[r2SCAN+rVV10] Sc2PSbO8 (Cmmm): volume = 10.6 Å³ per atom
[DFT-PBEsol] Ba2IrRhTa2F2 (P-4m2): volume = 24.6 Å³ per atom
[SCAN] ordered SnS0.5Se0.5, isolated sheet, +2.25% biaxial strain in its plane: ionization potential = 4.68 eV
[DFT-PBEsol] ordered Ge0.5Si0.5O2 (P-42_1m), +1.6% biaxial strain in the (001) plane: hole mass (harmonic mean over directions) = 1.327 m_e, energy relative to the unstrained cell = 5.507 meV/atom, mean in-plane stress, positive in tension = 6.417 GPa
[DFT (r2SCAN)] Mg2GaAl2 (P2/m) (remark: doubtful: it includes the strain energy of another functional's geometry): energy of formation = -0.01 eV per atom
[PET-OMat-S (machine-learned potential)] Hg6TeSe5 (P1): volume = 30.3 Å³ per atom
[DFT-PBEsol] Mn2Fe3Pt5 (P4/mmm) (remark: not the ground state): volume = 13.8 Å³ per atom
[PET-OMAD-S (machine-learned potential)] Zr3PdSi3 (C2/m), +4.5% biaxial strain in the (001) plane: energy relative to the unstrained cell = 50.38 meV/atom, mean in-plane stress, positive in tension = 10.05 GPa
[DFT-PBEsol] SrRuO3 (P6_3mc), at 15 GPa: density of states within about 0.2 eV of the Fermi level = 0.660 states/eV per atom
[SevenNet-l3i5 (machine-learned potential)] Co2C (Pnnm), -1.6% uniaxial strain along [001]: volume = 9.1 Å³ per atom [expt.: unstrained Co2C (Pnnm): volume = 9.38 Å³/atom (diffraction)]
[r2SCAN+D3(BJ)] Ne (Fm-3m) (remark: doubtful: two programs disagree under rVV10): volume = 17.3 Å³ per atom
[DFT-PBEsol] Ta4Co7Ag (R-3m), -1% uniaxial strain along [1-100]: calculated band gap = 0.00 eV
[SOGGA] Mn3Co4Si (P4/mmm): volume = 10.9 Å³ per atom
[EAM (force field)] Fe3CoPd4 (C2/m): bulk modulus = 181 GPa
[rVV10] C10H7P3 (P-1): energy of formation = 0.10 eV per atom
[hybrid DFT (HSE06)] Ca3AsBrCl2 (P4/mmm), on the lattice of Ca3PBrCl2: elastic constant C33 = 108.5 GPa, elastic constant C44 = 20.71 GPa, Poisson's ratio (Hill average) = 0.240, longitudinal speed of sound in a polycrystal = 5.212 km/s, transverse speed of sound in a polycrystal = 3.049 km/s, elastic Debye temperature = 334.0 K